Computed values

Compound; Symmetry; System; Theory; Remark; Result; expt.
SrZn2P2; P-3m1, trigonal; indium at the zinc position, on 1 of 12 sublattice sites; r2SCAN; -; "lattice constant a 4.128 angstrom; unit cell dimension c 7.090 angstrom; mean dopant-site bond length (CN = 4) 2.582 angstrom; change in cell volume per atom 2.027 %"; -
CaPtGe(001); P213, cubic; 6.4 Å thick film; PBEsol; -; DOS within ~0.2 eV of EF 0.490 states/eV per atom; -
SrMg5In2(010); Immm, orthorhombic; 8.7 Å thick film; PBEsol; -; WF 3.40 eV; -
Pb2SSe(100); P4/nmm, tetragonal; 13.0 Å thick film; HSE06; -; calculated direct band gap 1.539 eV; bulk PbS0.5Se0.5 (alloy, Fm-3m): band gap = 0.33 eV (300 K)
SbSeCl; C2/m; sheet, 1 layer; rVV10; -; enthalpy of formation -0.52 eV atom⁻¹; -
Na2HfI6; R-3, rhombohedral; free-standing 2D crystal, 2-layer; rev-vdW-DF2; -; cleaving energy 0.18 J/m2; -
Pu4As3P; Pm-3m, cubic; antimony at the phosphorus position, on 1 of 4 sublattice sites; SevenNet-l3i5 (machine-learned potential); -; energy of substitution 0.78 eV; -
HfZr5TiN7; Cm, monoclinic; boron at the nitrogen position (site 6 of 7), on 1 of 21 sublattice sites; HSE06; -; energy of substitution 2.03 eV; -
AgIn8; I4/mmm; (100) surface, 14.7 Å film; LDA; doubtful: it includes the strain energy of another functional's geometry; E_surf 0.53 J/m2; -
Hf2PtGe2; C2/m; (010) surface, 8.1 Å film; PBEsol; -; E_surf 2.01 J/m2; -
silica (SiO2); P21/c, monoclinic; gallium at the silicon position (site 3 of 4), on 1 of 16 sublattice sites; PBEsol+SOC; -; "total magnetic moment per cell 1 μB; largest local magnetic moment (spin contribution) 0.305 μB; magnitude of the largest atomic orbital magnetic moment 0.002 μB"; -
SrAg2S2; P-3m1, trigonal; -; PET-MAD-S 1.6 (machine-learned potential); -; V/N 22.4 Å^3/atom; -